Benchmark for double perovskite Sr2YRuO6

Curie-Weiss temperature: calculated: r2SCAN -199 K | experiment: -292 K